DFT results

rSCAN gives hcp Mg [P63/mmc] a volume of 22.5 Å³ per atom. Experiment gives it a volume of 23.79 Å³/atom (diffraction).
PET-OMat-S (machine-learned potential) gives AsMg3N [Pnma] a volume of 15.3 Å³ per atom.
GFN1-xTB (tight binding) gives Mo4S5Se3 [P3m1] (remark: doubtful: it relaxed to a cell whose proportions differ from the given one's by over 8%) a volume of 18.8 Å³ per atom.
r2SCAN meta-GGA predicts that ZnTiO3 (zinc metatitanate) [Pna21] ((001) in-plane biaxial strain of +3%) has a volume of 10.4 Å³ per atom.
DFT (PBE) gives wurtzite SnC [P63mc] a volume of 16.4 Å³ per atom.
PET-OMat-S (machine-learned potential) predicts that Mg2Nb [Fddd] has a volume of 22.0 Å³ per atom.
r2SCAN+SOC gives BInSb2 [P3m1] (under 6 GPa) a volume of 22.4 Å³ per atom.
SevenNet-l3i5 (machine-learned potential) gives Cu3S2Se [P-6m2] ((0001) in-plane biaxial strain of -3%) a volume of 17.3 Å³ per atom.